Simulation summary

MnFe₂Ni₃(001) slab [P2/m, No. 10], d_slab = 18.2 Å by DFT (PBEsol) → work function 5.0 eV
FeB-type hafnium monosilicide(100) slab, d_slab = 6.8 Å by DFT (LDA) (remark: doubtful: it includes the strain energy of another functional's geometry) → surface energy 2.8 J/m²
InGaS₃(101̄0) slab [R32, No. 155], d_slab = 3.7 Å by HSE06@PBE → calculated smallest direct gap 2.966 eV [observed: bulk InGaS3 (P61): band gap 2.73 eV (imaging spectroscopic ellipsometry)]
ordered Ga₀.₅Al₀.₅Sb(010) slab [Pmc2₁, No. 26], d_slab = 7.6 Å by SevenNet-0 (machine-learned potential) → surface energy 0.4 J/m²
Nowotny–Juza lithium zinc phosphide(110) slab, d_slab = 18.3 Å by r²SCAN+D3(BJ) → ionization potential 4.2 eV
Hf2S2TeSe, sheet by DFT (PBE) → ionization potential 5.2 eV
Ta₃NbN₄Br₄ [P3m1, No. 156] by SCAN → density of states within about 0.4 eV of the Fermi level 0.403 states/eV per atom
Mg₄SnSi₃N₈ [P3m1, No. 156] by MACE-MPA-0 (machine-learned potential) → shear modulus (Hill average) 47.21 GPa, Young's modulus (Hill average) 126.2 GPa, elastic constant C11 199.7 GPa, elastic constant C12 111.4 GPa, elastic constant C13 75.38 GPa, elastic constant C33 236.9 GPa
In₅GaAs₂N₄ [Cm, No. 8] by MACE-MPA-0 (machine-learned potential) → bulk modulus 91 GPa
Ta3Nb2C5 [R-3m] by DFT (PBE) → lattice constant a 3.168 Å, lattice constant c 38.80 Å
WAl4 [P1], neutral Al vacancy (site 1 of 7), 30-atom cell, W-rich by MACE-MPA-0 (machine-learned potential) → formation energy 2.1 eV
GdInN₂(112̄0) slab [R3̄m, No. 166], d_slab = 3.5 Å by DFT (PBE) → mean distance to the nearest neighbour 2.157 Å, distance between the film's outermost nuclei 1.712 Å, shortest distance between two atoms 2.141 Å
ScIn₃Al₂N₆ [Cm, No. 8], In(Al)× (site 2 of 2), supercell of 36 atoms by DFT (PBEsol) → mean outward shift of the defect site's first shell of neighbours 0.206 Å, largest shift of a host atom 0.230 Å
ordered Cs₀.₅Rb₀.₅O(100) slab [Imm2, No. 44], d_slab = 10.5 Å by PBE+D4 → ionization potential 2.0 eV
tungstenite (tungsten(IV) sulfide) [P6₃/mmc, No. 194], 2D sheet, 5-layer-thick film by r²SCAN+rVV10 → cleavage energy 0.4 J/m²
ordered CdS₀.₇₅Se₀.₂₅ [P3m1, No. 156], S(Se)×, supercell of 32 atoms by TPSS → calculated widest gap near the Fermi level 1.098 eV, calculated gap between filled and empty levels 1.098 eV
In₂AlP₂As(112̄0) slab [P3m1, No. 156], d_slab = 4.2 Å by DFT (LDA) → ionization potential 5.7 eV
elemental tin (Sn) [P6₃/mmc, No. 194], (0001) face, H-passivated thin film, t = 23.0 Å by DFT (PBE) → distance between the film's outermost nuclei other than H 20.03 Å, shortest distance between two atoms other than H 2.862 Å
Sc2GeSiO7 [Cm] by SevenNet-0+D3(BJ) (machine-learned potential) → shear modulus (Hill average) 56.34 GPa, Young's modulus (Hill average) 149.1 GPa, highest zone-centre vibration of the computed cell 1055 cm⁻¹, Poisson's ratio (Hill average) 0.323, longitudinal speed of sound in a polycrystal 7.553 km/s, transverse speed of sound in a polycrystal 3.864 km/s
Sn₃SSe₅ [P31m, No. 157], Hᵢ×, supercell of 27 atoms by r²SCAN+D3(BJ) → largest shift of a host atom 0.232 Å
ordered Cd₀.₅Zn₀.₅Te [P3m1, No. 156], As(Te) (next to 3 Cd and 1 Zn), 5.56% As-doped by DFT (PBE) → lattice constant a 4.465 Å, lattice constant c 7.429 Å, mean distance from the doped site to its 4 nearest neighbours 2.565 Å, change in volume per atom -1.438 %
LuLaPt2Bi2 [R3m] by DFT (PBE) → lattice constant a 4.804 Å, lattice constant c 23.85 Å
AlGa₃Te₂SeS, 2D sheet by DFT (PBEsol) (remark: doubtful) → electron affinity 4.1 eV
GeSi₂(112̄0) slab [P3m1, No. 156], H-passivated thin film, t = 5.9 Å by HSE03 → calculated band gap 2.0 eV